First-principles data

Calculations on monoclinic Na₂ThSnS₄ (space group P2/m, #10) with HSE06 yield a calculated smallest valence-to-conduction band gap at the same k-point of 2.062 eV.

Calculations on tetragonal Ba₃In₂O₆ (space group I4/mmm, #139) (-1% biaxial strain in the (110) plane) with M08-SO yield a calculated smallest valence-to-conduction band gap at the same k-point of 5.051 eV.

With HSE06, we obtain for MgCaO2 (space group R-3m) a calculated smallest valence-to-conduction band gap at the same k-point of 6.011 eV.

With RS-DDH, we obtain for orthorhombic ScGe₂TaO₆ (space group Amm2, #38) a calculated smallest valence-to-conduction band gap at the same k-point of 4.729 eV.

Calculations on Na2H2ClF3 (space group Pm) (+4.5% biaxial strain in the (001) plane, other dimensions held) with PBEsol yield a calculated smallest valence-to-conduction band gap at the same k-point of 4.856 eV.

With CAM-B3LYP, we obtain for rhombohedral Hf₂PtNiGe₂ (space group R3m, #160) a calculated smallest valence-to-conduction band gap at the same k-point of 4.288 eV, a modulus of rigidity (Hill average) of 84.38 GPa, a modulus of elasticity (Hill average) of 216.1 GPa, an elastic stiffness coefficient c11 of 281.6 GPa, an elastic stiffness coefficient c12 of 111.1 GPa and an elastic stiffness coefficient c13 of 97.60 GPa.

With HSE06, we obtain for Ca2SeTe (space group P-6m2) a calculated smallest valence-to-conduction band gap at the same k-point of 3.244 eV.

Calculations on trigonal CdSnF₆ (space group P312, #149) with GW (G0W0 from PBEsol) yield a calculated smallest valence-to-conduction band gap at the same k-point of 7.490 eV.

Calculations on rhombohedral Ga₃Al₂P₂As₃ (space group R3m, #160) with HSE06 yield a calculated smallest valence-to-conduction band gap at the same k-point of 2.016 eV.

With PBEsol, we obtain for trigonal RbMgSbI₆ (space group P312, #149) (at 6 GPa) a calculated smallest valence-to-conduction band gap at the same k-point of 2.064 eV.

With HSE06, we obtain for tetragonal BaMgPF (space group P4/nmm, #129) a calculated smallest valence-to-conduction band gap at the same k-point of 2.491 eV.

With HSE06, we obtain for monoclinic ZnCdSSe (space group Cm, #8) a calculated smallest valence-to-conduction band gap at the same k-point of 2.123 eV. Experiment gives Cd0.5Zn0.5S0.5Se0.5 (wurtzite, P63mc) a band gap of 2.43 eV (film, 300 K, optical transmission).

With HSE06, we obtain for monoclinic In₄BAs₂PSb₂ (space group Cm, #8) (-0.8% biaxial strain in the (001) plane) a calculated smallest valence-to-conduction band gap at the same k-point of 0.403 eV, an E(ε) − E(0) of 1.204 meV atom⁻¹ and a direction-averaged in-plane stress σ_ip (positive for tension) of -0.911 GPa.

With r2SCAN, we obtain for orthorhombic AlB₃P₂As₂ (space group Cmm2, #35) (on the lattice of AlB3P2Sb2) a calculated smallest valence-to-conduction band gap at the same k-point of 0.951 eV.

Calculations on monoclinic Sc₄GeO₈ (space group C2/m, #12) (on the lattice of Ga4GeO8) with r2SCANh yield a calculated smallest valence-to-conduction band gap at the same k-point of 5.266 eV.

With r2SCAN+D3(BJ)-ATM, we obtain for geikielite (MgTiO3) (space group R-3) (+1% biaxial strain in the (11-20) plane) a calculated smallest valence-to-conduction band gap at the same k-point of 4.011 eV. When unstrained MgTiO3 (geikielite, R-3) is measured, the band gap is 3.7 eV.

With HSE06, we obtain for gamma-P₃N₅ (-3% uniaxial strain along [100], other dimensions held) a calculated smallest valence-to-conduction band gap at the same k-point of 4.883 eV.

With PBE0, we obtain for monoclinic SiO₂ (space group C2, #5) (+1.5% uniaxial strain along [100], other dimensions held) a calculated smallest valence-to-conduction band gap at the same k-point of 8.260 eV. Measurements on unstrained SiO2 (P42/mnm) find an optical gap of 8.75 eV (single crystal, 290 K, optical absorption threshold).

Calculations on tetragonal LiBa₄CuC₂O₁₀ (space group I4̄2m, #121) (+1.5% uniaxial strain along [100], other dimensions held) with HSE06 yield a calculated smallest valence-to-conduction band gap at the same k-point of 3.428 eV, an E(ε) − E(0) of 1.376 meV atom⁻¹ and a uniaxial stress σ (positive in tension) of 2.040 GPa.

With GAM, we obtain for tetragonal BaO₂ (-3% uniaxial strain along [100]) a calculated smallest valence-to-conduction band gap at the same k-point of 2.360 eV.

With B1WC, we obtain for SrLiBi (space group P63/mmc) a calculated smallest valence-to-conduction band gap at the same k-point of 1.392 eV.

Calculations on tetragonal Al₅PAs₄ (space group I4̄m2, #119) with PBEsol+D3(BJ) yield a calculated smallest valence-to-conduction band gap at the same k-point of 1.407 eV.

Calculations on monoclinic KRbLaYTe₄ (space group P2/m, #10) (-1.6% biaxial strain in the (001) plane) with HSE06 yield a calculated smallest valence-to-conduction band gap at the same k-point of 2.005 eV, an E(ε) − E(0) of 3.518 meV atom⁻¹ and a direction-averaged in-plane stress σ_ip (positive for tension) of -0.929 GPa.

Calculations on tetragonal LaNbO₄ (space group P4/nbm, #125) with evGW@r2SCAN yield a calculated smallest valence-to-conduction band gap at the same k-point of 6.403 eV. Measurements on LaNbO4 (C2/c) find an optical gap of 4.35 eV (from a fit that allows for excitons, at an unstated temperature, by diffuse reflectance, on a powder).

With GW (G0W0 from r2SCAN), we obtain for tetragonal Rb₂NaLiSe₂ (space group P4̄m2, #115) a calculated smallest valence-to-conduction band gap at the same k-point of 4.146 eV.

Calculations on triclinic CuAgZnSiSTe₃ (space group P1, #1) (+0.8% biaxial strain in the (001) plane) with r2SCAN+rVV10 yield a calculated smallest valence-to-conduction band gap at the same k-point of 0.562 eV.

Calculations on tetragonal InGa₂P₃ (space group I4̄m2, #119) (-2.4% biaxial strain in the (001) plane) with HSE06 yield a calculated smallest valence-to-conduction band gap at the same k-point of 2.166 eV, an E(ε) − E(0) of 10.90 meV atom⁻¹ and a direction-averaged in-plane stress σ_ip (positive for tension) of -3.346 GPa.

Calculations on CsKPb2O3 (space group C2) with HSE06 yield a calculated smallest valence-to-conduction band gap at the same k-point of 2.590 eV.

Calculations on tetragonal InAlP₂ (space group P4̄m2, #115) (+3% biaxial strain in the (100) plane) with HSE06 yield a calculated smallest valence-to-conduction band gap at the same k-point of 1.827 eV. Measurements on Al0.5In0.5P (alloy, F-43m) find a smallest direct gap of 2.61 eV (film, 6e+17 carriers per cm³, p-type cladding layer in laser structure, photoreflectance).

Calculations on Na2S (space group P42/mnm) with DD-r2SCANH yield a calculated smallest valence-to-conduction band gap at the same k-point of 3.956 eV.

With DSH, we obtain for Sc2InAlN4 (space group P3m1) a calculated smallest valence-to-conduction band gap at the same k-point of 3.031 eV.

With TPSS, we obtain for 4H-SiC (space group P63mc) a calculated smallest valence-to-conduction band gap at the same k-point of 3.455 eV. As measured, SiC (cubic, F-43m) has a smallest direct gap of 6.0 eV (300 K).